Calculated properties

When TlCsBr3 (Pm-3m, cubic) (under uniaxial strain of +3% in the [110] direction) is calculated with DFT-PBE, the V/N is 40.9 Å^3/atom.
We ran rSCAN on PdNa2C2 (P-3m1, trigonal) (at p = 5 GPa) and found that its V/N is 16.0 Å^3/atom.
When PtNiFe2B4 (Pm, monoclinic) (under biaxial strain of -3% in the (001) plane) is calculated with DFT-PBEsol, the V/N is 8.3 Å^3/atom.
When Al5CuPt2 (Pm, monoclinic) (under biaxial strain of +3% in the (010) plane) is calculated with DFT-r2SCAN, the V/N is 14.7 Å^3/atom.
We ran DFT-r2SCAN on cubic SnP (under uniaxial strain of -4.5% in the [001] direction) and found that its V/N is 20.7 Å^3/atom.
We ran PET-MAD-S 1.6 (machine-learned potential) on PbCa3F8 (Cmmm, orthorhombic) (under biaxial strain of -3% in the (001) plane) and found that its V/N is 14.0 Å^3/atom.
When TiZr2Pb3O9 (Amm2, orthorhombic) (under biaxial strain of -3% in the (100) plane) is calculated with DFT-r2SCAN, the V/N is 13.5 Å^3/atom.
We ran PET-OMat-S (machine-learned potential) on Mg3CTe (Pm-3m) (-1.6% biaxial strain in the (001) plane) and found that its V/N is 17.8 Å^3/atom.
We ran PET-OMat-S+D3(BJ) (machine-learned potential) on ordered Sc0.5In0.5N (R-3m, rhombohedral) (under biaxial strain of +1.6% in the (0001) plane) and found that its V/N is 12.2 Å^3/atom.
When FeB-type TiSi (Pnma) (+1% uniaxial strain along [100]) is calculated with PET-OMat-S (machine-learned potential), the V/N is 15.0 Å^3/atom.
When rock-salt ZnS is calculated with DFT (LDA), the V/N is 15.6 Å^3/atom. As measured, ZnS (8-layer polytype, P63mc) has a volume of 19.71 Å³/atom (diffraction).
When InCu2Mn (Fm-3m, cubic) is calculated with DFT-r2SCAN, the V/N is 14.7 Å^3/atom. Experimentally, InCu2Mn (Fm-3m) has a volume of 15.02 Å³/atom (diffraction).
We ran DFT-PBE on MoScN3 (P4mm, tetragonal) and found that its V/N is 13.5 Å^3/atom.
When Al2Ag2Li (P4/nmm, tetragonal) is calculated with SevenNet-l3i5 (machine-learned potential), the V/N is 19.4 Å^3/atom.
When ReMoS2Se2 (P3m1, trigonal) is calculated with PBE+D3(BJ), the V/N is 18.1 Å^3/atom.
When TaFePb2O6 (P4/mmm, tetragonal) (under biaxial strain of +0.8% in the (001) plane) is calculated with DFT-r2SCAN (remark: not the ground state; doubtful), the V/N is 13.0 Å^3/atom.
We ran CHGNet 0.3.0 (machine-learned potential) on SnCaO3 (R3m, rhombohedral) (at p = 4 GPa) and found that its V/N is 13.3 Å^3/atom. When SnCaO3 (Pm-3m) at ambient pressure is measured, the volume is 10.97 Å³/atom (diffraction).
When Al5GaP6 (Cm, monoclinic) (under biaxial strain of +3% in the (100) plane) is calculated with GFN1-xTB (tight binding), the V/N is 22.2 Å^3/atom.
When Mn2Pt3Ni3 (P4mm) (+2% uniaxial strain along [100]) is calculated with MACE-MPA-0 (machine-learned potential), the V/N is 13.6 Å^3/atom.
When Ni2CoHfSi4 (Pm, monoclinic) (under uniaxial strain of -0.8% in the [100] direction) is calculated with DFT-PBE, the V/N is 13.7 Å^3/atom.
When SnNi2Nb8Si (P422, tetragonal) (under biaxial strain of +0.75% in the (110) plane) is calculated with DFT-PBEsol, the V/N is 16.6 Å^3/atom.
When ordered Cd0.5Hg0.5Te (Pmc21, orthorhombic) (under uniaxial strain of +2.4% in the [100] direction) is calculated with DFT-PBEsol, the V/N is 34.7 Å^3/atom.
We ran DFT-PBE on ZnHgCdTe3 (P1, triclinic) (Cm-ordered, unlike-pair fraction 71%) and found that its V/N is 33.8 Å^3/atom.
We ran DFT-PBE on HgBa2O3 (C2/c, monoclinic) and found that its V/N is 20.1 Å^3/atom.
When ZrGeO4 (I-4m2) is calculated with DFT (LDA), the V/N is 12.2 Å^3/atom. When ZrGeO4 (I41/a) is measured, the volume is 10.41 Å³/atom (diffraction).
When ZnMgGeO4 (I212121, orthorhombic) (under uniaxial strain of -1.2% in the [010] direction) is calculated with DFT-PBE, the V/N is 12.5 Å^3/atom.
We ran DFT-PBEsol on SnCuNi2 (Ama2, orthorhombic) (under biaxial strain of -0.5% in the (001) plane) and found that its V/N is 12.8 Å^3/atom. Measurements on unstrained SnCuNi2 (Fm-3m) find a volume of 13.05 Å³/atom (diffraction).
We ran DFT-PBEsol on β′-AgZn (Pm-3m) and found that its V/N is 15.1 Å^3/atom. When it is measured, the volume is 15.72 Å³/atom (diffraction).
When ordered Hf0.5Ti0.5O2 (Pmc21, orthorhombic) (under biaxial strain of +1.5% in the (100) plane) is calculated with DFT-PBEsol, the V/N is 18.7 Å^3/atom.
When Na2SiMoO6 (R-3) is calculated with DFT-PBE, the V/N is 10.2 Å^3/atom.
When MoWP2I2 (Pmc21, orthorhombic) (at p = 1 GPa) is calculated with optB88-vdW, the V/N is 23.1 Å^3/atom.
We ran GFN1-xTB (tight binding) on L12 Ni3Si (under biaxial strain of +1% in the (001) plane) and found that its V/N is 12.8 Å^3/atom.